Computed values

We ran hybrid DFT (HSE06) on Cu_Cd in CdS₃SeZn₃ (space group #28) (1/4 substitution) and found that its computed maximum bandgap in the neighbourhood of the Fermi energy is 2.457 eV and its computed E_LUMO − E_HOMO is 0.000 eV.
We ran hybrid DFT (HSE06) on Ru_Mg in chalcopyrite As₂MgSi (1/10 substitution) and found that its computed maximum bandgap in the neighbourhood of the Fermi energy is 1.208 eV, its computed E_LUMO − E_HOMO is 1.208 eV, its net μ_spin per cell is 2 μ_B and its highest spin magnetic moment among all atomic sites is 1.287 μ_B. In the lab, undoped As2MgSi (I-42d) shows a band gap of 1.83 eV.